Calculated properties

Q: What does r2SCAN+U give for tetragonal LiMnO2?
A: The electron mass (in the ab plane) is 2.0 m_e and the electron mass (along c) is 10 m_e.

Task: estimate the r2SCAN result for La6NiGe2 in No. 189 (remark: metallic, and in good metals electrons carry most of the heat).
Answer: bulk over shear modulus 2.20, longitudinal sound speed 3.51 km/s, transverse sound speed 1.87 km/s, mean sound speed 2.09 km/s, Debye temperature 204 K and minimum lattice thermal conductivity 0.43 W/(m K)

Task: estimate the r2SCAN+rVV10 result for SnS in No. 186.
Answer: volume 27.1 Å³ per atom
Experiment gives SnS (Pnma) a volume of 24.19 Å³/atom (diffraction).

Q: What does r2SCAN give for Zn2Ga10Sn in No. 69?
A: The interband ε2 (0.5 eV) is 282, the interband ε2 (0.75 eV) is 183, the interband ε2 (1 eV) is 114, the interband ε2 (1.25 eV) is 72, the interband ε2 (1.5 eV) is 46 and the interband ε2 (2 eV) is 21.